{"compound": "tetragonal WRuN", "space_group": "P4/nmm, tetragonal", "method": "PBEsol", "remark": "without LO-TO splitting", "highest-frequency Γ mode without LO–TO splitting [1/cm]": 640}
{"compound": "ZnCdSeTe", "space_group": "Pmm2", "method": "PET-OMAD-S (machine-learned potential)", "remark": "without LO-TO splitting", "highest-frequency Γ mode without LO–TO splitting [1/cm]": 186}
{"compound": "trigonal Mg3Sb2", "space_group": "P-3m1, trigonal", "system": "uniaxial [11-20] strain of -1.5%, laterally clamped", "method": "PET-MAD-S 1.6+D3(BJ) (machine-learned potential)", "remark": "without LO-TO splitting", "highest-frequency Γ mode without LO–TO splitting [1/cm]": 259}
{"compound": "galena (PbS)", "space_group": "Fm-3m", "system": "at 3 GPa", "expt.": "PbS (Fm-3m) at ambient pressure: highest zone-centre phonon 65.04 cm⁻¹ (300 K, zone-centre TO phonon)", "method": "PBEsol", "remark": "without LO-TO splitting", "highest-frequency Γ mode without LO–TO splitting [1/cm]": 101}
{"compound": "gamma-TiAl", "system": "(001)-plane biaxial strain: +1.5%", "method": "MEAM (force field)", "remark": "without LO-TO splitting", "highest-frequency Γ mode without LO–TO splitting [1/cm]": 380}
{"compound": "AlB2-type ZrB2", "method": "PET-OMAD-S (machine-learned potential)", "remark": "without LO-TO splitting", "highest-frequency Γ mode without LO–TO splitting [1/cm]": 740}
{"compound": "zincblende CdTe", "space_group": "F-43m, cubic", "expt.": "highest zone-centre phonon 141 cm⁻¹ (Raman scattering)", "method": "PBEsol", "remark": "without LO-TO splitting", "highest-frequency Γ mode without LO–TO splitting [1/cm]": 142}
{"compound": "wurtzite AlN", "system": "at 8 GPa", "expt.": "AlN (F-43m): highest zone-centre phonon 646 cm⁻¹ (film, infrared spectroscopic ellipsometry)", "method": "PBE", "remark": "without LO-TO splitting", "highest-frequency Γ mode without LO–TO splitting [1/cm]": 739}
{"compound": "tetragonal ZrVB2", "space_group": "P4/mmm, tetragonal", "method": "SevenNet-l3i5 (machine-learned potential)", "remark": "without LO-TO splitting", "highest-frequency Γ mode without LO–TO splitting [1/cm]": 690}
{"compound": "tetragonal TaSiC2", "space_group": "P-4m2, tetragonal", "method": "SevenNet-0 (machine-learned potential)", "remark": "without LO-TO splitting", "highest-frequency Γ mode without LO–TO splitting [1/cm]": 682}
{"compound": "Pt2Al3", "space_group": "P-3m1", "method": "PBEsol", "remark": "without LO-TO splitting", "highest-frequency Γ mode without LO–TO splitting [1/cm]": 359}
{"compound": "trigonal SrSn2Si2", "space_group": "P-3m1, trigonal", "method": "r²SCAN", "remark": "without LO-TO splitting", "highest-frequency Γ mode without LO–TO splitting [1/cm]": 282}
{"compound": "KNO3", "space_group": "R3m", "system": "at 16 GPa", "method": "PBEsol", "remark": "without LO-TO splitting", "highest-frequency Γ mode without LO–TO splitting [1/cm]": 1404}
{"compound": "tetragonal CaCu2Si2", "space_group": "I4/mmm, tetragonal", "method": "PET-OMAD-S (machine-learned potential)", "remark": "without LO-TO splitting", "highest-frequency Γ mode without LO–TO splitting [1/cm]": 433}
{"compound": "orthorhombic PdSi", "method": "PET-OMAD-S (machine-learned potential)", "remark": "without LO-TO splitting", "highest-frequency Γ mode without LO–TO splitting [1/cm]": 382}
{"compound": "trigonal HfNbCN", "space_group": "P3m1, trigonal", "method": "r²SCAN", "remark": "without LO-TO splitting", "highest-frequency Γ mode without LO–TO splitting [1/cm]": 712}
{"compound": "B2 CoAl", "space_group": "Pm-3m, cubic", "system": "+2.25% strain applied along the [110] axis", "method": "PBEsol", "remark": "without LO-TO splitting", "highest-frequency Γ mode without LO–TO splitting [1/cm]": 349}
{"compound": "hexagonal Be", "space_group": "P63/mmc, hexagonal", "method": "r²SCAN", "remark": "without LO-TO splitting", "highest-frequency Γ mode without LO–TO splitting [1/cm]": 714}
{"compound": "cubic HfZn3", "space_group": "Fm-3m, cubic", "method": "PET-OMat-S (machine-learned potential)", "remark": "without LO-TO splitting", "highest-frequency Γ mode without LO–TO splitting [1/cm]": 175}
{"compound": "rocksalt TaC", "method": "PBEsol", "remark": "without LO-TO splitting", "highest-frequency Γ mode without LO–TO splitting [1/cm]": 565}
{"compound": "matlockite-type BaFCl", "system": "at 6 GPa", "method": "PBEsol", "remark": "without LO-TO splitting", "highest-frequency Γ mode without LO–TO splitting [1/cm]": 319}
{"compound": "Rb2HgO2", "space_group": "I4/mmm", "method": "PBEsol", "remark": "without LO-TO splitting", "highest-frequency Γ mode without LO–TO splitting [1/cm]": 614}
{"compound": "zincblende GaAs", "expt.": "highest zone-centre phonon 268.2 cm⁻¹ (far-infrared ellipsometry)", "method": "bond-order (force field)", "remark": "without LO-TO splitting", "highest-frequency Γ mode without LO–TO splitting [1/cm]": 305}
{"compound": "rocksalt ZrC", "space_group": "Fm-3m, cubic", "expt.": "zone-centre TO phonon 13 THz (zone-centre optical mode, TO and LO not distinguished)", "method": "r²SCAN", "remark": "without LO-TO splitting", "highest-frequency Γ mode without LO–TO splitting [1/cm]": 403}
{"compound": "Ca2AsCl", "space_group": "R-3m", "method": "PET-OMAD-S (machine-learned potential)", "remark": "without LO-TO splitting", "highest-frequency Γ mode without LO–TO splitting [1/cm]": 239}
{"compound": "TiSiO4", "space_group": "F-43m", "method": "PBEsol", "remark": "without LO-TO splitting", "highest-frequency Γ mode without LO–TO splitting [1/cm]": 1071}
{"compound": "cubic CoCuAl2", "space_group": "Fm-3m, cubic", "method": "PET-OMat-S (machine-learned potential)", "remark": "without LO-TO splitting", "highest-frequency Γ mode without LO–TO splitting [1/cm]": 312}
{"compound": "chalcopyrite-type ZnSnSb2", "method": "PBEsol", "remark": "without LO-TO splitting", "highest-frequency Γ mode without LO–TO splitting [1/cm]": 202}
{"compound": "spinel HgAl2S4", "method": "PBEsol", "remark": "without LO-TO splitting", "highest-frequency Γ mode without LO–TO splitting [1/cm]": 435}
{"compound": "rocksalt BaSe", "space_group": "Fm-3m, cubic", "expt.": "highest zone-centre phonon 100 cm⁻¹ (infrared reflection TO mode)", "method": "PBEsol", "remark": "without LO-TO splitting", "highest-frequency Γ mode without LO–TO splitting [1/cm]": 108}
{"compound": "AlB2-type ScB2", "space_group": "P6/mmm", "method": "PBEsol", "remark": "without LO-TO splitting", "highest-frequency Γ mode without LO–TO splitting [1/cm]": 768}
{"compound": "rhombohedral Bi", "space_group": "R-3m, rhombohedral", "system": "at 2 GPa", "expt.": "Bi (rhombohedral, R-3m) at ambient pressure: highest zone-centre phonon 100 cm⁻¹ (inelastic neutron scattering)", "method": "PET-OMAD-S (machine-learned potential)", "remark": "without LO-TO splitting", "highest-frequency Γ mode without LO–TO splitting [1/cm]": 82}